{"compound": "C20H24N4O10", "space_group": "P-1", "system": "under 1.5 GPa", "method": "LDA", "computed smallest direct gap [eV]": 1.596}
{"compound": "CdBr2", "system": "atomically thin sheet, -1% in-plane uniaxial strain perpendicular to the shortest lattice vector", "method": "LDA", "computed smallest direct gap [eV]": 3.297}
{"compound": "C4H8N10O8", "space_group": "P-1", "system": "+1.5% biaxial strain in the (001) plane", "method": "HSE06+D3(BJ)", "computed smallest direct gap [eV]": 3.805}
{"compound": "C12H10Cl2ZnN2O4", "space_group": "P-1", "system": "uniaxial ε_[100] = +3%, ε⊥ = 0", "method": "MS1", "computed smallest direct gap [eV]": 3.113}
{"compound": "Sn4Se3SC4N4F4", "space_group": "Pm", "system": "-1.5% biaxial strain parallel to (001)", "method": "B3PW91", "computed smallest direct gap [eV]": 4.050}
{"compound": "wurtzite BP", "system": "shear strain of +6.75% between the [1-100] and [11-20] directions", "method": "HSE06", "computed smallest direct gap [eV]": 2.650, "hole mass (harmonic mean over directions) [m_e]": 0.337, "energy relative to the unstrained cell [meV/atom]": 30.77, "shear stress [GPa]": 12.64, "measured": "BP (F-43m): smallest direct gap 4.25 eV (film, photo- and electroreflectance)"}
{"compound": "orthorhombic-I ZrO2", "space_group": "Pbca", "system": "shear strain of +4.5% between the [010] and [001] directions", "method": "GW (G0W0 from r2SCAN)", "computed smallest direct gap [eV]": 5.402, "measured": "unstrained ZrO2 (monoclinic, P21/c): smallest direct gap 5.3 eV (electron energy loss spectroscopy)"}
{"compound": "Ge7S2SeTe4", "space_group": "R3m", "system": "+0.8% biaxial strain parallel to (0001)", "method": "r²SCAN", "computed smallest direct gap [eV]": 0.711}
{"compound": "Sn2GeSi5", "space_group": "Imm2", "method": "rMS-RPBEl", "computed smallest direct gap [eV]": 0.260}
{"compound": "GaAlAs2", "space_group": "P3m1", "method": "HSE06", "computed smallest direct gap [eV]": 1.624}
{"compound": "SrAg2SeTe", "space_group": "P3m1", "system": "(10-10)-plane biaxial strain: +3%, cell clamped out of plane", "method": "HSE06", "computed smallest direct gap [eV]": 1.052, "energy relative to the unstrained cell [meV/atom]": 14.56, "mean in-plane stress, positive in tension [GPa]": 2.662}
{"compound": "InAl5N6", "space_group": "P3m1", "system": "-3% biaxial strain parallel to (0001)", "method": "GW (G0W0 from PBE)", "computed smallest direct gap [eV]": 2.354}
{"compound": "Sr3Al3Si2SbO14", "space_group": "P321", "system": "+1.5% biaxial strain in the (0001) plane, other dimensions held", "method": "HSE06", "computed smallest direct gap [eV]": 5.867, "energy relative to the unstrained cell [meV/atom]": 4.060, "mean in-plane stress, positive in tension [GPa]": 3.478}
{"compound": "Na3Mn2SbO6", "space_group": "C2/m", "method": "HSE06", "computed smallest direct gap [eV]": 2.722, "largest spin moment on one atom [μB]": 4.564}
{"compound": "hcp Ar", "space_group": "P63/mmc", "method": "rVV10", "computed smallest direct gap [eV]": 8.314, "measured": "Ar (solid, Fm-3m): band gap 14.17 eV (Wannier exciton series limit, exciton absorption spectra)"}
{"compound": "LiNaBi2S4", "space_group": "P2/m", "method": "LDA", "computed smallest direct gap [eV]": 1.340}